DFT results

r2SCAN+rVV10 run on Y6ScAlN8 (P2/m) finished: volume = 13 Å³ per atom
DFT (PBEsol) run on Ag3 Co3 Sn2 (P-4m2) finished: volume = 15 Å³ per atom
DFT (PBEsol) run on Ge1 Pt1 Zr1 (Pnma), biaxially strained by +1% in the (001) plane finished: volume = 17 Å³ per atom [expt.: unstrained Ge1 Pt1 Zr1 (Pnma): volume 16.91 Å³/atom (295 K, diffraction)]
DFT-LDA run on SnClF3 (Cmcm), at 3 GPa finished: volume = 15 Å³ per atom
DFT (PBEsol) run on Co2 Ni1 Pd6 (Fmmm), biaxially strained by +1.5% in the (001) plane finished: volume = 13 Å³ per atom
PET-MAD-S 1.6 (machine-learned potential) run on Nb2 Si6 Ta1 (I212121), I212121 chemical order, 67% hetero-pairs finished: volume = 14 Å³ per atom
DFT (PBEsol) run on BaCaZn2Bi4 (Imma) finished: volume = 28 Å³ per atom
r2SCAN meta-GGA run on Cr1 F5 Mn1 (C2/c) finished: volume = 13 Å³ per atom [expt.: volume 13.26 Å³/atom (diffraction)]
rSCAN run on Al1 B2 N2 Sb1 (P3m1) finished: volume = 11 Å³ per atom
MACE-MPA-0 (machine-learned potential) run on Ag1 Ni2 Pd6 Sn3 (C2/m) finished: volume = 16 Å³ per atom
SevenNet-0 (machine-learned potential) run on Mn5 Pd1 (Amm2) finished: volume = 12 Å³ per atom
DFT (PBEsol) run on Au1 Ba2 P3 Pd4 (P-4m2) finished: volume = 19 Å³ per atom